Q: What does PBE give for AlAsO4 (P3121) (+3% biaxial strain in the (0001) plane)?
A: The calculated smallest direct gap is 3.901 eV.

Task: estimate the PBEsol result for tetragonal ordered Cu3P0.5As0.5 (P4/mmm).
Answer: formation energy -0.01 eV per atom

Q: What does PBE give for a 2D form of GeSe (germanium selenide)?
A: The electron affinity is 3.39 eV.

Q: What does PBE give for a 2D form of SnSSe?
A: The lattice constant a is 3.788 Å, the lattice constant b is 13.09 Å, the mean distance to the nearest neighbour is 2.643 Å, the height between the outermost atoms is 3.299 Å, the shortest distance from S to its first shell of neighbours is 2.583 Å and the longest distance from S to its first shell of neighbours is 2.622 Å.

Experimentally, MnV (Pm-3m) has a volume of 12.19 Å³/atom (diffraction).
Q: What does r2SCAN give for cubic MnV (Pm-3m)?
A: The volume is 11.6 Å³ per atom.

Q: What does PBEsol give for Mg8S7Se (P3m1) (-1% uniaxial strain along [0001])?
A: The hole mass (harmonic mean over directions) is 0.727 m_e, the energy relative to the unstrained cell is 0.475 meV/atom and the uniaxial stress, positive in tension is -0.649 GPa.

Q: What does PBE give for trigonal Mg3HgSTe3 (P3m1)?
A: The calculated band gap is 0.56 eV.

Task: estimate the r2SCAN result for orthorhombic In2BAs3 (Imm2).
Answer: volume 22.8 Å³ per atom